Calculated properties

r²SCAN run on MoRhB4 (Pmma) finished: volume = 9 Å³ per atom
r²SCAN run on ordered Hf0.75Ti0.25O2 (P-1) finished: enthalpy of formation = -3.7 eV atom⁻¹
derived from HSE06, and from the study of doping limits (r2SCAN+rVV10, against HSE06's band edges) run on Mg5InAl9Te20 (I-4) finished: width of the Fermi-level window between the doping limits = 0.92 eV
r²SCAN run on PrRhS3 (Cmcm) finished: shear elastic modulus = 57 GPa, tensile modulus = 145 GPa
r²SCAN run on Pa3SbN4 (R-3m) finished: bulk modulus B0 = 162 GPa
r²SCAN run on Ba2Th3Sn3C (P6_3/mcm) finished: shear elastic modulus = 21 GPa, tensile modulus = 55 GPa
r²SCAN run on Zn24S23 (Pm) finished: shear elastic modulus = 35 GPa, tensile modulus = 90 GPa
a fit to the RPA's screening (on r2SCAN's bands) run on wolframite-type ZnWO4 finished: range-separation parameter μ = 1.45 Å⁻¹
HSE06 run on Zn3MoN4 (I-42m) finished: enthalpy of formation = -0.2 eV atom⁻¹
r2SCAN+rVV10 run on CuNbMo2Se6 (Cmc2_1) finished: enthalpy of formation = -0.7 eV atom⁻¹
r²SCAN run on ZrNbGaGe3 (C2), (130) surface finished: E_surf = 1.5 J/m²
HSE06 run on InGaS3 (R3m) finished: calculated smallest direct gap = 2.04 eV [measured: InGaS3 (P61): band gap 2.73 eV (imaging spectroscopic ellipsometry)]
evGW0 from r2SCAN run on In3(PO4)2 (I-43d) finished: evGW0 direct band gap = 5.62 eV
r²SCAN run on Ag11Sb (C2/m), (001) surface, slab: large finished: r2SCAN-calculated chlorine adsorption energy ΔE_Cl = -0.34 eV, r²SCAN adsorption energy of CH3 = 0.97 eV, ΔE(Cl*) − ΔE(CH3*) computed with r2SCAN = -1.31 eV
PBE0 run on Li2LuYO4 (I-4m2) finished: calculated smallest direct gap = 6.55 eV, calculated band gap including spin-orbit coupling = 6.46 eV, crystal density = 5.74 g/cm3, E_hull (compound itself excluded from the hull) = 25 meV/atom
r2SCAN+U run on Ba7CoV6O21Cl4 (Cmcm) finished: calculated electronic band gap = 3.1 eV
r²SCAN run on TiB2 (P-3m1) finished: net magnetic moment μ = 0.0 μB per atom
r2SCAN+rVV10 run on Cs6Ag3Ta2AsTe4S8 (Fddd) finished: crystal density = 4.72 g/cm3, E_hull (compound itself excluded from the hull) = 39 meV/atom, crystal binding energy relative to isolated atoms = 3.87 eV atom⁻¹
r2SCAN+D4 run on Li3SbTe3 (P2_13) finished: net magnetic moment μ = 0.0 μB per atom
r²SCAN run on HgCd2ZnO4 (Pmn2_1), neutral cadmium vacancy defect finished: vacancy-induced Δμ_tot = 0.00 μ_B
HSE06 run on Al15Ti8IrO40 (P1) finished: calculated smallest direct gap = 2.69 eV, calculated band gap including spin-orbit coupling = 2.46 eV, crystal density = 4.11 g/cm3, E_hull (compound itself excluded from the hull) = 42 meV/atom
r²SCAN run on LaAl2N3 (Cmc2_1) finished: net magnetic moment μ = 0.0 μB per atom
r2SCAN+rVV10 run on BaTa2Se4 (Pbcm), elements: metals finished: lowest antisite pair formation energy = 6.98 eV
r²SCAN run on MgPd2Al (Fm-3m) finished: crystal density = 7.40 g/cm3, E_hull (compound itself excluded from the hull) = -2 meV/atom, crystal binding energy relative to isolated atoms = 4.21 eV atom⁻¹, DOS at the Fermi level = 0.36 per eV per atom